{"formula": "Sc2Al2GaN5", "sg": "R-3m", "xc": "r²SCAN", "bulk modulus [GPa]": 239}
{"formula": "PdSc2Si2", "sg": "#12", "xc": "GGA-PBEsol", "calculated band gap [eV]": 0.00}
{"formula": "Ru4Zr2TiGe2Si2", "sg": "#71", "xc": "r2SCAN+D3(BJ)", "formation energy [eV per atom]": -0.74}
{"formula": "Mo2CdCaO8", "sg": "#82", "xc": "SevenNet-l3i5 (machine-learned potential)", "lowest optical phonon at the zone centre (negative if imaginary) [cm⁻¹]": 89.97}
{"formula": "Al2SrP2", "sg": "#194", "xc": "GGA-PBEsol", "lowest optical phonon at the zone centre (negative if imaginary) [cm⁻¹]": 52.06}
{"formula": "RuBi2", "sg": "C2/m", "xc": "vdW-DF3-opt1", "formation energy [eV per atom]": 0.13}
{"formula": "Ni2Si", "sg": "Pnma", "case": "-2.25% biaxial strain in the (100) plane, other dimensions held", "xc": "r2SCAN+rVV10", "density of states within about 0.4 eV of the Fermi level [states/eV per atom]": 0.364, "energy relative to the unstrained cell [meV/atom]": 19.92, "mean in-plane stress, positive in tension [GPa]": -14.26}
{"formula": "PtPd5Ni6", "sg": "Pmm2", "xc": "GGA-PBEsol", "remark": "doubtful", "net magnetic moment [μB per atom]": 0.51}
{"formula": "Ni2Au3Sr", "sg": "#191", "xc": "r²SCAN", "remark": "doubtful: the cells may be in different spin or electronic states, so their differences needn't come from the stated change", "density of states within about 0.2 eV of the Fermi level [states/eV per atom]": 0.493}
{"formula": "Cu2CdSiSe4", "sg": "I-42m", "xc": "vdW-DF2", "reflectance at 589 nm [%]": 27.94, "refractive index at 589 nm": 2.937, "extinction coefficient at 589 nm": 0.896, "refractive index at 193 nm": 1.786, "extinction coefficient at 193 nm": 1.982}
{"formula": "In3BP4", "sg": "R-3m", "case": "at 6 GPa", "xc": "AM05", "remark": "doubtful: the k-mesh, or the interpolation on it, may be too coarse", "density of states within about 0.2 eV of the Fermi level [states/eV per atom]": 0.416}
{"formula": "Pb2CoSbO6", "sg": "Fm-3m", "xc": "rSCAN", "remark": "doubtful: the cells may be in different spin or electronic states, so their differences needn't come from the stated change", "volume [Å³ per atom]": 12.4}
{"formula": "ordered Hf0.25Ti0.25Zr0.5TaGe", "sg": "#99", "case": "+2% strain applied along the [100] axis", "xc": "BLYP", "density of states within about 0.4 eV of the Fermi level [states/eV per atom]": 0.561}
{"formula": "PdSi2", "sg": "#225", "xc": "RPA@r2SCAN", "formation energy [eV per atom]": -0.11}
{"formula": "Cs2TeO2F4", "sg": "#139", "xc": "LDA", "mean electron effective mass [electron masses]": 0.85}
{"formula": "HfPoSe4", "sg": "#10", "xc": "RS-DDH", "calculated band gap [eV]": 1.59}
{"formula": "In2Co2Pd3", "sg": "#12", "xc": "GGA-PBEsol", "volume [Å³ per atom]": 14.9}
{"formula": "ordered Hf2TiSi0.5Ge1.5", "sg": "#38", "xc": "LDA", "density of states within about 0.2 eV of the Fermi level [states/eV per atom]": 0.893}
{"formula": "ordered In0.75Al0.25As0.5Sb0.5", "sg": "#115", "case": "+1.2% strain applied along the [100] axis", "xc": "B3PW91", "calculated band gap [eV]": 0.71}
{"formula": "ZnRu", "sg": "#221", "xc": "vdW-DF-cx", "volume [Å³ per atom]": 13.3}
{"formula": "Mg2Ca6N", "sg": "#225", "xc": "PET-OMat-S (machine-learned potential)", "volume [Å³ per atom]": 30.6}
{"formula": "ScSbTe3", "sg": "#36", "xc": "TASK", "mean electron effective mass [electron masses]": 0.33}
{"formula": "Ga2Al2NP3", "sg": "P3m1", "case": "+3% uniaxial strain along [0001], other dimensions held", "xc": "r²SCAN", "energy relative to the unstrained cell [meV/atom]": 10.87, "uniaxial stress, positive in tension [GPa]": 6.428}
{"formula": "B2 TiAu", "sg": "Pm-3m", "xc": "AM05", "remark": "doubtful", "volume [Å³ per atom]": 16.6, "expt.": "volume 17.23 Å³/atom (diffraction)"}
{"formula": "InLi2Ce", "sg": "#225", "xc": "PBEsol+SOC", "net magnetic moment [μB per atom]": 0.21}
{"formula": "WHfO4", "sg": "#119", "xc": "r2SCAN+rVV10", "remark": "doubtful: it includes the strain energy of another functional's geometry", "formation energy [eV per atom]": -2.76}
{"formula": "zinc-blende ZnSe", "sg": "F-43m", "case": "+1.2% shear strain between [110] and [001]", "xc": "DD-r2SCANH", "calculated band gap [eV]": 2.56, "expt.": "unstrained ZnSe (sphalerite, F-43m): band gap 2.58 eV (at Γ)"}
{"formula": "CuCaAs", "sg": "#187", "xc": "LDA", "elastic constant C13 [GPa]": 28.76, "elastic constant C33 [GPa]": 114.4, "elastic constant C44 [GPa]": 34.94, "Poisson's ratio (Hill average)": 0.251, "longitudinal speed of sound in a polycrystal [km/s]": 5.202, "transverse speed of sound in a polycrystal [km/s]": 3.001}
{"formula": "InAlO3", "sg": "R3c", "xc": "r²SCAN", "static dielectric constant": 12.9}
{"formula": "AgGe2Te3", "sg": "#15", "case": "(010) in-plane biaxial strain of +2%", "xc": "SCAN+rVV10", "density of states within about 0.4 eV of the Fermi level [states/eV per atom]": 0.451}
{"formula": "SrGe2Te3", "sg": "#71", "xc": "GGA-PBEsol", "density [g/cm³]": 5.766, "mean distance to the nearest neighbour [Å]": 2.996, "lattice constant a [Å]": 4.327, "lattice constant b [Å]": 6.192, "lattice constant c [Å]": 13.23, "mean distance from the Ge site to its 6 nearest neighbours [Å]": 3.041}
{"formula": "Sn4AuAgLa2", "sg": "#38", "xc": "HSE", "density of states within about 0.2 eV of the Fermi level [states/eV per atom]": 0.282}